DFT (LDA) predicts that TiSSe in P-3m1, No. 164 (+2% strain along [1-100], no Poisson relaxation) has a density of states within about 0.2 eV of the Fermi level of 0.277 states/eV per atom.
DFT-PBE gives ordered Ba0.5Ca0.5Cd2Sb2 in P2/m, No. 10 (+3% [010] uniaxial strain) (remark: doubtful) a density of states within about 0.2 eV of the Fermi level of 0.039 states/eV per atom.
DFT-PBE gives the V-Pt-Ga-Al compound V6Pt7Ga8Al8 in Fm-3m, No. 225 a lattice constant a of 12.19 Å.
optB88-vdW predicts that ordered In0.75Ga0.25Te0.5S0.5 in P3m1, No. 156 ((0001) plane strained biaxially by +0.75%) has a theoretical smallest direct gap of 0.232 eV.
DFT-r2SCAN gives HgAgSbS3 in Cc, No. 9 (lattice parameters set to AgHgAsS3 values) a mean distance to the nearest neighbour of 2.445 Å and a mean distance from the Sb site to its 3 nearest neighbours of 2.473 Å.
EAM (force field) gives the Co-Ni-Cu compound CoNiCu2 in Imm2, No. 44 (+3% strain along [001], no Poisson relaxation) an energy relative to the unstrained cell of 6.864 meV/atom and a uniaxial stress, positive in tension of 5.973 GPa.
HSE06@PBE gives ordered Mg0.5Zn0.5O in P3m1, No. 156 (+1% [0001] uniaxial strain) a theoretical smallest direct gap of 3.368 eV. In experiments on Mg0.5Zn0.5O (alloy, P63mc), the band gap is 4.5 eV (film).
MACE-MPA-0 (machine-learned potential) predicts that Hg5S4Se in Cm has an energy of formation of -0.15 eV per atom.
DFT-r2SCAN gives InBNP in R3m (remark: doubtful: it includes the strain energy of another functional's geometry) an energy of formation of -0.28 eV per atom.
MACE-MPA-0 (machine-learned potential) predicts that VMnFe4 in P-6m2 has an elastic constant C44 of 61.37 GPa.
PBE+D3(BJ) gives the magnesium indium antimonide Mg4InSb in R-3m, No. 166 (remark: doubtful) a density of states within about 0.2 eV of the Fermi level of 0.229 states/eV per atom.
DFT (LDA) predicts that the Ag-In compound AgIn in C2/m, No. 12 ((001) plane strained biaxially by -1.5%) has a density of states within about 0.2 eV of the Fermi level of 0.302 states/eV per atom, a mean Fermi velocity of 11.90 10⁵ m/s and a mean in-plane stress, positive in tension of -1.693 GPa.
DFT-PBEsol predicts that ordered Hf0.5Ti0.5SnO4 in C2/m, No. 12 has a bulk modulus of 207 GPa.
r2SCAN+D3(BJ) predicts that WMo2VS8 in Imm2 has a lattice constant a of 3.168 Å, a lattice constant b of 24.34 Å, a lattice constant c of 5.494 Å, a density of 5.354 g/cm³, a mean distance to the nearest neighbour of 2.378 Å and a shortest distance from W to its first shell of neighbours of 2.377 Å.
GW (G0W0 from PBE) predicts that ScInN2 in P4/mmm has a theoretical band gap of 1.17 eV.
DFT-PBEsol predicts that LiLa2FeO6 in R-3 has a volume of 11.0 Å³ per atom.
DFT-PBEsol gives the barium lead tin oxide Ba2PbSnO6 in P4/mmm, No. 123 (remark: doubtful: it includes the strain energy of another functional's geometry) an energy of formation of -1.97 eV per atom.
DFT-PBEsol gives ordered LiGa0.5Al0.5O2 in C2/m, No. 12 a lattice constant a of 9.684 Å, a lattice constant b of 2.858 Å, a lattice constant c of 4.964 Å, a density of 4.282 g/cm³, a mean distance to the nearest neighbour of 1.976 Å and a β of the conventional cell of 99.75 °.
DFT (LDA) predicts that the lithium manganese cobalt oxide Li7Mn4CoO12 in C2, No. 5 ((001) plane strained biaxially by +2%) (remark: not the ground state) has a largest spin moment on one atom of 3.353 μB.
DFT-PBEsol gives the Sn-Al compound SnAl3 in Cmmm, No. 65 a density of states within about 0.2 eV of the Fermi level of 0.458 states/eV per atom, a shear modulus (Hill average) of 10.54 GPa, a Young's modulus (Hill average) of 29.98 GPa, a Poisson's ratio (Hill average) of 0.423, a longitudinal speed of sound in a polycrystal of 4.273 km/s and a transverse speed of sound in a polycrystal of 1.561 km/s.
DFT-PBEsol gives Pb2CaMoO6 in Fm-3m a mean electron mass of 0.68 electron masses.
DFT-PBE gives the magnesium bismuth tin oxide MgBi2SnO6 in Cm, No. 8 an energy of formation of -1.56 eV per atom.
PET-OMat-S (machine-learned potential) predicts that the tantalum niobium nitride TaNb2N3 in P-6m2, No. 187 ((0001) in-plane biaxial strain of +3%, no out-of-plane cell relaxation) has an energy relative to the unstrained cell of 44.60 meV/atom and a mean in-plane stress, positive in tension of 19.93 GPa.
DFT (LDA) predicts that ScGaN2 in Cm has a lattice constant a of 11.30 Å, a lattice constant b of 3.352 Å, a lattice constant c of 7.673 Å, a density of 4.927 g/cm³, a mean distance to the nearest neighbour of 1.966 Å and a β of the conventional cell of 96.84 °.